Calculated properties

Mn$_2$Fe$_3$Ga$_3$ in C2/m was studied in r²SCAN, where its maximum on-site magnetic moment equals 3.33 μB, its saturation magnetisation μ_0M_s equals 0.30 T, its magnitude of the spin polarization at the Fermi level equals 20 % and its energy by which FM order is favored over the best competing order equals -14 meV per magnetic atom.
Mg$_3$Zr$_2$O$_7$ in Cmcm was studied in HSE, where its calculated direct band gap equals 4.63 eV.
Within r²SCAN, FeCo2Al8 in Immm is found to have a formation energy per atom of -0.3 eV/atom.
Ag$_2$Ga$_2$TeS$_3$ in C2 was studied in HSE, where its calculated direct band gap equals 1.91 eV.
CrHfF6 in I4/mmm was studied in DFT (HSE06), where its HSE06 starting-point band gap for G0W0 equals 3.90 eV.
Within r²SCAN, CuNbO$_3$ in C2/m is found to have a volume per atom of 14 Å³/atom. Experiment gives CuNbO3 (C2/m) a volume of 13.54 Å³/atom (diffraction).
Ti$_4$Tc$_3$Pt in Pmmm was studied in r²SCAN, where its calculated band-gap energy equals 0.0 eV.
Within r²SCAN, bridgmanite (magnesium metasilicate) is found to have a B$_0$ of 257 GPa. When MgSiO3 (Pnma) is measured, the bulk modulus is 264 GPa (perovskite, 298 K, adiabatic, Brillouin scattering).
LuMn2Ge2 in I4/mmm was studied in r²SCAN, where its formation energy per atom equals -0.5 eV/atom.
Within the RPA on the spins' coupling (on r2SCAN+U's orbitals), CaCrO(PO4) in C2/c is found to have an E$_{AFM}$ − E$_{FM}$ (RPA) of -36 meV per magnetic atom and a single-anion-mediated magnetic coupling from the RPA of -18.1 meV.
Within r2SCAN+rVV10, LaPdGa$_3$ in I$\bar{4}$m2 is found to have a formation energy per atom of -0.8 eV/atom.
Within r²SCAN, MnAl$_5$ in P$\bar{6}$2m is found to have a maximum on-site magnetic moment of 2.89 μB, a saturation magnetisation μ_0M_s of 0.00 T, a magnitude of the spin polarization at the Fermi level of 0.00 % and an energy by which FM order is favored over the best competing order of -199 meV per magnetic atom.
Within r²SCAN, Ba$_5$Hg in C2/m (remark: the magnetic order is undecided) is found to have a maximum on-site magnetic moment of 0.17 μB, a saturation magnetisation μ_0M_s of 0.04 T and a magnitude of the spin polarization at the Fermi level of 30 %.
Within G₀W₀@HSE06 with spin-orbit coupling, AgHg$_2$InSe$_4$ in I$\bar{4}$2m (start: HSE06) is found to have a G₀W₀ margin of the topological class of 0.37 eV and a signed inversion gap at the G0W0 level (negative when bands are inverted) of 0.37 eV.
Within r²SCAN, Ba$_2$H$_3$I(11$\bar{2}$2) in P$\bar{3}$m1 is found to have an E$_{surf}$ of 0.4 J/m².
Within r²SCAN, LaAgNb$_2$O$_7$(1 0 1) in P4/mmm is found to have an E$_{surf}$ of 0.8 J/m².